crystal  space group  system  experiment  theory  computed smallest direct gap [eV]
Fe<sub>2</sub>BiAsO<sub>6</sub>  R3  AFM, alternating (10-11) planes  -  PBE+U  2.149
Ga<sub>4</sub>As<sub>3</sub>P  P-43m  -  Ga4As3P (alloy, F-43m): band gap 1.72 eV (film, photoluminescence)  HSE06  1.364
GaAlO<sub>3</sub>  Cm  -  GaAlO3 (alloy, R-3c): band gap 6.45 eV (film, XPS energy-loss onset)  GLLB-SC  5.631
HfZr<sub>3</sub>S<sub>8</sub>  Pmm2  -  -  HSE06@PBE  1.989
lithium orthoantimonate  I4/mmm  +0.8% (001) biaxial strain  -  PBEsol  2.239
Al<sub>2</sub>SeS  -  sheet  -  HSE06@PBE  3.523
BaSe3  P-421m  +3% uniaxial strain along [100]  unstrained BaSe3 (P-421m): smallest direct gap 1.7 eV (powder, optical absorption edge)  HSE06  1.709
MgCdZn2O4  Pm  -  -  HSE06@PBE  2.427
Cs<sub>3</sub>KAg<sub>2</sub>Bi<sub>2</sub>  Pm  -  -  HSE06@PBE  1.225
SnGeO4  Pnc2  -3% biaxial strain in the (001) plane  -  PBE0@PBE  4.287
SnSiO<sub>4</sub>  Cmmm  -0.75% (001) biaxial strain  -  PBEsol+D3(BJ)  1.893
Sr<sub>3</sub>HfSn<sub>2</sub>O<sub>9</sub>  P4/mmm  -  -  HSE06  3.689
Ca2AuAs  Fm-3m  -3% biaxial strain in the (110) plane  -  HSE06  0.353
ScTaO4  P-4m2  -  -  HSE06  4.363
cubic caesium lead bromide  Pm-3m  -  -  PBE  1.795
Cu2O  Pn-3m  +1.2% biaxial strain in the (001) plane  unstrained Cu2O (cuprite, Pn-3m): band gap 2.0 eV  HSE03  1.767